DFT results

When MgGeC2N4 (space group C2/m) is calculated with PET-OMAD-S (machine-learned potential), the VRH shear modulus G is 36.10 GPa and the E_VRH is 96.14 GPa.

We ran PBE+D3(BJ) on WSeTe (space group P-6m2) (-1.5% biaxial strain in the (0001) plane) and found that its hole effective mass mh* harmonically averaged over directions is 0.565 m_0, its elastic strain energy is 6.447 meV per atom and its average in-plane stress (tensile positive) is -3.190 GPa.

We ran revPBE on Rb2BiPb3 (space group R-3m) and found that its theoretical electronic band gap is 0.0 eV.

We ran SevenNet-l3i5 (machine-learned potential) on BaTiO3 (space group Amm2) (+0.5% biaxial strain in the (001) plane) and found that its atomic volume is 14 Å³ per atom. Measurements on unstrained BaTiO3 (Amm2) find a volume of 12.85 Å³/atom (diffraction).

When LaCuTi2O6 (space group P4/mmm) is calculated with MACE-MPA-0 (machine-learned potential) (remark: without LO-TO splitting), the top zone-centre optical mode is 776 cm-1.

When Ru2Co2Cu3Al7 (space group P4mm) is calculated with DFT-PBE, the atomic volume is 13 Å³ per atom.

When BaFe2ZrO6 (space group R3) is calculated with SevenNet-0 (machine-learned potential) (remark: without LO-TO splitting), the top zone-centre optical mode is 649 cm-1.

When hexagonal Y2O3 (space group P-3m1) is calculated with DFT (LDA), the theoretical electronic band gap is 4.1 eV. As measured, Y2O3 (Ia-3) has a band gap of 5.6 eV (approximate).